DFT results

crystal; symmetry; system; theory; remark; average volume per atom [Å3/atom]; expt.
monoclinic CaPtAs2O8; C2/m; -; PBEsol; -; 13.0; -
tetragonal Li5PS; P4/mmm; [001] axis strained uniaxially by +0.8%; r²SCAN+D3(BJ)-ATM; -; 13.8; -
15R-zinc(II) sulfide; -; +1.6% (0001) biaxial strain; AM05+U; -; 19.3; unstrained ZnS (15-layer polytype, R3m): volume 19.85 Å³/atom (diffraction)
cubic HfNbV4; F-43m; -; LDA; -; 14.8; -
tetragonal CdZn2S2Se; I-4m2; -; SOGGA; -; 21.8; -
B2 ruthenium monoaluminide; -; [111] axis strained uniaxially by -1.5%; HSE06; -; 13.0; unstrained RuAl (Pm-3m): volume 13.39 Å³/atom (diffraction)
CrLi8; I4/mmm; -; r2SCAN; -; 19.8; -
orthorhombic Pd3Cu2Ge; Cmmm; [010] axis strained uniaxially by -2%; PBEsol; -; 13.4; -
orthorhombic ordered CrIn0.5Ga0.5O4; Imm2; -; r2SCAN; -; 10.3; -
tetragonal ordered PbS0.4Se0.6; I4/mmm; -; MACE-MPA-0 (machine-learned potential); -; 29.1; -
hexagonal Ga4P3N; P63mc; -; PET-MAD-S 1.6 (machine-learned potential); -; 17.7; -
trigonal Sn2HfS2Se4; P3m1; -; optB88-vdW; -; 25.6; -
cubic AuAgSn; F-43m; -; PBEsol; -; 21.7; -
Zr2Nb5; R-3m; -; PBEsol; -; 18.6; -
tetragonal Sc3Mn2Zn; P4/mmm; -; HSE06; doubtful; 20.2; -
tetragonal Ti2CuGe; P4/mmm; -; HSE12s; -; 14.8; -